Within r²SCAN, Ti2Co5NiAl4 in I4/mmm (+1% uniaxial strain along [001]) is found to have an a-axis lattice constant of 4.100 angstrom, a length of lattice vector c of 17.06 angstrom, a mass density of 6.449 g/cc, an avg. NN distance r$_{NN}$ of 2.484 angstrom, a minimum distance from Ti to its nearest neighbors of 2.484 angstrom and a maximum first-shell Ti–neighbour separation r$_{max}$ of 2.508 angstrom. Within GGA-PBEsol, Cs2NaIrO6 in Fm-3m is found to have a minimum optical phonon frequency ω$_{min}$ at the Γ point (imaginary modes negative) of 80.20 cm^-1. Within GGA-PBEsol, C$_4$H$_7$BrINTe$_2$ in Cc is found to have a m$_h$* (harmonic average over directions) of 2.285 m_0. Au$_5$In$_4$Bi in P3m1 was studied in HSE, where its formation energy equals -0.10 eV per atom. Mg$_8$Pt$_4$Pd$_2$ZnIn in P2/m was studied in r²SCAN, where its a-axis lattice constant equals 7.821 angstrom, its lattice constant b equals 4.509 angstrom, its length of lattice vector c equals 7.857 angstrom, its mass density equals 8.700 g/cc, its avg. NN distance r$_{NN}$ equals 2.707 angstrom and its lattice angle β of the conventional cell equals 109.6 degrees. HfZrTi2Pd4Cu4Ga4 in I-42m (at 7.5 GPa) was studied in r²SCAN, where its a-axis lattice constant equals 6.022 angstrom, its length of lattice vector c equals 12.58 angstrom, its mass density equals 9.643 g/cc, its avg. NN distance r$_{NN}$ equals 2.614 angstrom, its minimum distance from Hf to its nearest neighbors equals 2.675 angstrom and its maximum first-shell Hf–neighbour separation r$_{max}$ equals 3.165 angstrom. Within rSCAN, monoclinic HfO2 in P21/c (+1.5% shear strain between [010] and [001]) is found to have an electron band mass of 1.46 m_0. Within SevenNet-0 (machine-learned potential), PtAg$_2$CuIn$_2$ in P3m1 (remark: without LO-TO splitting) is found to have a top zone-centre optical mode of 158 cm^-1. Within GGA-PBEsol, Sn3GeO8 in Immm (-0.8% biaxial strain in the (001) plane) is found to have a median energy of optical excitations of 8.615 eV, a strain-induced change in total energy of 2.886 meV per atom and an average in-plane stress (tensile positive) of -4.642 GPa. CaSeF in C2/m was studied in PBEsol+D3, where its average volume per atom equals 20.2 Å3/atom. Within TM, FeCo4In5 in P4/mmm (remark: doubtful) is found to have a magnetic moment per atom of 0.43 μB per atom. KHg$_4$Bi$_3$ in P4/mmm was studied in GGA-PBEsol, where its electronic DOS in a window of about ±0.2 eV centered on the Fermi energy equals 0.427 states/eV per atom. Within LAK, Y$_3$ScO$_6$ in R$\bar{3}$ is found to have an average volume per atom of 14.5 Å3/atom. IrCo$_2$Ni$_2$ in P4/n was studied in LDA, where its magnetic moment per atom equals 0.75 μB per atom. MgZrCu4 in F-43m was studied in HSE (remark: doubtful: it includes the strain energy of another functional's geometry), where its formation energy equals -0.11 eV per atom. CsBrF$_2$ in R$\bar{3}$m was studied in r²SCAN, where its average volume per atom equals 31.0 Å3/atom. Ag$_5$Si in Amm2 was studied in GGA-PBEsol, where its average volume per atom equals 16.3 Å3/atom. Within HSE, GeSiO3 in Pm-3m is found to have a strong-absorption onset (α = 10 μm⁻¹) of 3.779 eV, an optical reflectivity at a wavelength of 589 nm of 16.90 %, an index of refraction n for 589 nm light of 2.396, an extinction coefficient κ (λ = 589 nm) of 0.000, an index of refraction n for 193 nm light of 2.678 and an extinction coefficient κ (λ = 193 nm) of 1.611. Within r²SCAN, Nb$_2$MoIr$_3$Co$_6$ in Pmmm (under biaxial strain of +2.4% in the (001) plane, other dimensions fixed) (remark: doubtful) is found to have a strain-induced change in total energy of 23.72 meV per atom and an average in-plane stress (tensile positive) of 11.47 GPa. SnPbGe$_2$ in Pmc2$_1$ was studied in r²SCAN, where its electronic DOS in a window of about ±0.2 eV centered on the Fermi energy equals 0.063 states/eV per atom. Within HSE, Sr4Ir4Ga2SiGe in I4mm is found to have a formation energy of -0.68 eV per atom. Within SOGGA11, AgAlO2 in P63/mmc (+2.25% shear strain between [0001] and [11-20]) (remark: doubtful) is found to have a m$_h$* (harmonic average over directions) of 2.993 m_0. Within HSE06+D3(BJ), AlOBr in Pmmn is found to have an electron band mass of 0.31 m_0. RbCrSe$_2$O$_8$ in P$\bar{3}$ (up-up-down magnetic order) was studied in TASK, where its max. atomic spin moment m$_s$ equals 3.004 Bohr magnetons. Within AM05, δ-AuSn in P6$_3$/mmc (uniaxially strained by -0.75% along [0001]) is found to have an average volume per atom of 22.7 Å3/atom. Experiment gives unstrained AuSn (P63/mmc) a volume of 22.35 Å³/atom (diffraction). Ba$_2$WO$_5$ in Pnma (+1.5% equibiaxial strain in (001)) was studied in r²SCAN, where its calculated lowest direct bandgap equals 3.262 eV. As measured, unstrained Ba2WO5 (Pnma) has a band gap of 3.9 eV (powder, UV-vis diffuse reflectance). LaFeN2 in P3121 was studied in HSE, where its max. atomic spin moment m$_s$ equals 2.755 Bohr magnetons. AgBi3O6 in P2/m (on the lattice of CuBi3O6) was studied in HSE, where its calculated E$_{gap}$ equals 1.56 eV. beta-Sn in I41/amd (+4.5% shear strain between [110] and [001]) was studied in PET-OMAD-S (machine-learned potential), where its strain-induced change in total energy equals 2.736 meV per atom and its stress in shear equals 0.738 GPa. Within r²SCAN, AlBiO3 in C2/m is found to have an average volume per atom of 12.1 Å3/atom. Within r²SCAN, magnesium boron nitride in P4/mmm is found to have a median energy of optical excitations of 7.829 eV. Within r²SCAN, V3Cr3Sb2 in R32 (on the lattice of V3Mo3Sb2) (remark: doubtful) is found to have an electronic DOS in a window of about ±0.2 eV centered on the Fermi energy of 0.687 states/eV per atom, an electron spin polarization in an energy window around E$_F$ of -9.79 % and a max. atomic spin moment m$_s$ of 3.061 Bohr magnetons.